First-principles data

crystal  symmetry  case  functional  remark  result  experimental value
SnNb2O6  C2/c, no. 15  r²SCAN-relaxed geometry  DD-r²SCANH with spin-orbit coupling  -  calculated band gap Eg 2.83 eV  optical gap = 2.33 eV (roughly, with about 2.45 eV in most powders from a flux, at an unstated temperature, by diffuse reflectance)
h-YMnO3  P6_3cm, no. 185  -  DFT-PBEsol  -  calculated direct gap Eg^dir 0.55 eV  optical gap = 1.28 eV (hexagonal, single crystal, 298 K, absorption edge)
titanite-type CaSi2O5  -  -  r²SCANh  -  cell parameter a 6.340 Å; lattice parameter b 8.373 Å; lattice constant c 6.548 Å; lattice angle β 113.36 °  a = 6.342 Å (single crystal, single-crystal X-ray diffraction at room pressure, on the paper's own axes)
zinc-blende CuCl  F-43m, no. 216  -  DFT-HSE06  -  highest phonon frequency as q → 0 including the nonanalytic term 196 cm⁻¹; LO phonon frequency at Γ 196 cm⁻¹  zone-centre LO phonon = 27.2 meV
Th3P4-type Nd3Te4  -  -  MS2  -  cell parameter a 9.417 Å  a = 9.43 Å (diffraction)
HoPt3  Pm-3m  -  rev-vdW-DF2  -  E_f -1.08 eV per atom  -
vulcanite CuTe  Pmmn  -  revPBE+D3  -  E_f 0.03 eV per atom  formation enthalpy = -23.5 kJ/mol (give or take 0.016, at 298 K, from the electromotive force of cells)
cristobalite-type BPO4  -  -  B3LYP  -  static εr 4.7  -
AsSeI  P2_1/c, no. 14  -  DFT (LDA)  -  E_f -0.17 eV per atom  -
cubic CoSe2  -  -  rev-vdW-DF2  -  E_f -0.33 eV per atom  formation enthalpy = -105.5 kJ/mol, or -0.3645 eV/atom (298.15 K, selected mean of calorimetric and electrochemical cell values)
B2 TiFe  -  -  HSEsol  -  E_f -0.13 eV per atom  formation enthalpy = -45 kJ/mol (298 K, solution calorimetry in liquid Al)
rock-salt LiCl  Fm-3m, no. 225  -  B3LYP  -  bulk modulus B 32 GPa  bulk modulus = 31.68 GPa (NaCl structure, 298 K, from single-crystal elastic constants)
Sr2CuO2Br2  I4/mmm, no. 139  -  DFT-r2SCAN  in its own antiferromagnetic order  magnetic moment 0.00 Bohr magnetons per atom  -
orthorhombic perovskite CaZrO3  -  -  optB88-vdW  -  calculated band gap Eg 4.06 eV  -
β-MnS  F-43m  -  B3LYP  in its own antiferromagnetic order  magnetic moment 0.00 Bohr magnetons per atom  -
FeI2  P-3m1  -  r²SCANh  -  cell parameter a 4.072 Å; lattice constant c 7.059 Å  a = 4.04, c = 6.74 Å (CdI2 type)
Hg7InS6Cl5  P-1, no. 2  based on the r²SCAN-rVV10 crystal structure  HISS  -  calculated direct gap Eg^dir 3.00 eV  -
NaYTe4O10  P4_2/nbc, no. 133  -  revPBE+D3  -  mean atomic volume 16.9 A^3/atom  volume = 16.82 Å³/atom (298 K, diffraction)
orthorhombic GeS  Pnma  on the r2SCAN+rVV10 structure  an optimally tuned hybrid with spin-orbit coupling  -  calculated band gap Eg 1.72 eV  band gap = 1.8 eV (300 K)
Ni2TiAl  Fm-3m  -  r²SCAN+D4  -  spin contribution to the Ni magnetic moment 0.00 Bohr magnetons  -
hexagonal Ti5Si3  -  -  LAK  -  aggregate shear modulus 106 GPa; effective isotropic Young modulus Y 258 GPa; isotropic Poisson's ratio 0.213; elastic stiffness coefficient c11 307 GPa; elastic stiffness coefficient c12 115 GPa; elastic stiffness coefficient c13 54.2 GPa  shear modulus = 96 GPa (single crystal, Hill average of elastic constants measured by resonance), Young's modulus = 235 GPa (polycrystal, nanoindentation at 50 mN), Poisson's ratio = 0.22 (hexagonal D88 (Mn5Si3 type), single crystal, derived from measured single-crystal elastic constants), C11 = 285 GPa (hexagonal Ti5Si3, 298 K), C12 = 106 GPa (single crystal, rectangular parallelepiped resonance), C13 = 53.4 GPa (single crystal, rectangular parallelepiped resonance)
La5Si3  I4/mcm, no. 140  -  MS2  -  magnetic moment 0.00 Bohr magnetons per atom  -
Ba3InS4Cl  I4/mcm, no. 140  -  r²SCAN0  -  cell parameter a 8.391 Å; lattice constant c 14.439 Å  a = 8.361, c = 14.381 Å (296 K, diffraction)
Rb2CuCl4  Cmce, no. 64  -  rVV10  -  spin contribution to the Cu magnetic moment 0.52 Bohr magnetons  -